First-principles data

crystal  space group  system  functional  remark  longitudinal wave speed cL in a polycrystal [km s⁻¹]  transverse wave speed cT in a polycrystalline solid [km s⁻¹]  Debye temperature from elastic wave velocities [K]  experiment
zinc-blende HgSe  No. 216  -  Stillinger-Weber (force field)  -  3.050  1.510  165.9  Debye temperature = 153 K (sphalerite, 0 K)
galena (PbS)  No. 225  -  LDA  -  3.740  2.091  237.3  longitudinal speed of sound = 3450 m/s (300 K, ultrasonic pulse-echo), transverse speed of sound = 1900 m/s, or 1.9 km/s (300 K, ultrasonic pulse-echo), Debye temperature = 227 K (cubic, single crystal)
CoPt2NiAl4  Pmmm  -  PBEsol  -  5.050  2.199  315.0  -
rock-salt ScN  No. 225  -  r2SCAN  -  10.13  6.281  914.3  Debye temperature = 721 K
Gd4BiSbO4  No. 123  superlattice with 1/1 periodicity  r2SCAN  -  3.809  2.049  248.6  -
CaUSi4  No. 51  superlattice with 2/2 periodicity  PBEsol  not the ground state  5.358  3.053  383.8  -
CoAgPtNiAl4  No. 47  superlattice with 1/1 periodicity  PBEsol  -  5.360  2.565  363.0  -
cubic CdSe  No. 216  -  r2SCAN  -  3.633  1.668  182.3  CdSe (P63mc): longitudinal speed of sound = 3.57 km/s (single crystal, low temperature, resonant Brillouin scattering), transverse speed of sound = 1.622 km/s (polycrystal, 295 K, ultrasonic pulse-echo), Debye temperature = 181 K